- cubic barium stannate, -2% equibiaxial strain in (111): rev-vdW-DF2 calculated Eg (direct) 1.601 eV; vs expt.: unstrained BaSnO3 (cubic perovskite, Pm-3m): smallest direct gap 3.57 eV (single crystal, 300 K, STEM-EELS)
- YAlN₂ [P3m1, No. 156]: HSE06+D3(BJ) calculated Eg (direct) 3.667 eV
- GeSi₉ [R3m, No. 160]: SCAN calculated Eg (direct) 1.775 eV
- Cs₂Pb₂Cl₃Br₃ [Cm, No. 8]: PBE calculated Eg (direct) 1.688 eV; vs expt.: CsPbBr1.5Cl1.5 (alloy, Pnma): band gap 2.6 eV (diffuse reflectance)